Simulation summary

HSE12 gives the (112̄0) facet of PtNiF₂ [R3̄m] (thickness t = 8.4 Å) a highest spin magnetic moment among all atomic sites of 1.798 μB.

PBEsol gives Sr_Na in NaO₃Cl [P2₁3] (1 out of 8) a net spin magnetisation per cell of 1 μB and a highest spin magnetic moment among all atomic sites of 0.071 μB.

mBEEF gives NaMg₇C₁₂ [P1̄] (pair in the far arrangement) (remark: doubtful: it includes the strain energy of another functional's geometry) a pair interaction energy (negative = attractive) of -0.196 eV.

HISS gives neutral Ga_Au in Y₃Au₂Ga [P4/mmm] (24-atom host supercell) a DOS near E_F (about ±0.4 eV) of 0.425 states/eV per atom.

PBEsol predicts that alpha-TeVO₄ (remark: doubtful) has a calculated widest gap in the density of states around E_F of 1.296 eV.

r2SCAN gives neutral Va_Ge in Mg₂GaGe [P2₁/m] (32-atom host supercell) a mean outward displacement of first-shell atoms from the defect site of -0.101 Å and a maximum change in position of a host atom of 0.237 Å.

r2SCAN gives the (112̄0) facet of CdZn₂S₂Se [R3m] (thickness t = 5.9 Å) a specific surface energy of 0.4 J/m2.

HSE06 gives V₃W [P4/mmm] a DOS near E_F (about ±0.4 eV) of 1.066 states/eV per atom.

HSE06 gives neutral Va_Zr (next to 12 Al, 3 Y and 1 Zr) in YZr₃Al₈ [R3m] (36-atom supercell, referenced to the pure elements) (remark: doubtful: it includes the strain energy of another functional's geometry) a defect formation enthalpy ΔH_f of 1.8 eV.

r²SCAN+rVV10 gives Ga substituting for Nb in 2H-NbSe2 [P63/mmc] (1 in 8) a DOS near E_F (about ±0.4 eV) of 0.453 states/eV per atom.

GAM predicts that the (110) facet of HgZn₂S₃ [Cmc2₁] (thickness t = 7.6 Å) (remark: doubtful: it includes the strain energy of another functional's geometry) has a specific surface energy of 0.3 J/m2.

PBEsol predicts that neutral Va_Te (5-fold site) in Sc₄AsTe₄ [C2/m] (27-atom host supercell) has a DOS near E_F (about ±0.4 eV) of 0.450 states/eV per atom.

r2SCAN predicts that neutral Auᵢ in CaPd₄Au₈ [C2/m] (26-atom host supercell) has a DOS near E_F (about ±0.4 eV) of 0.350 states/eV per atom.

LDA predicts that Lu_Mo (site 1 of 2) in beta′-MoO₃ (1 out of 8) has a net spin magnetisation per cell of 2.998 μB and a highest spin magnetic moment among all atomic sites of 0.642 μB.

mBEEF gives the (110) facet of RhPt₅Pd₄ [P4/mmm] (thickness t = 7.8 Å) (remark: doubtful: it includes the strain energy of another functional's geometry) a specific surface energy of 1.8 J/m2.

Experimentally, Sr2FeTaO6 (alloy, Pnma) has a band gap of 2.08 eV (nanostructure, diffuse reflectance). HSE06 gives neutral Hᵢ in Sr₂FeTaO₆ [Fm3̄m] (30-atom host supercell) (remark: not the ground state) a calculated widest gap in the density of states around E_F of 0.629 eV, a calculated energy of the lowest unoccupied state relative to the highest occupied state of 0.629 eV, a net spin magnetisation per cell of 14 μB and a highest spin magnetic moment among all atomic sites of 4.238 μB.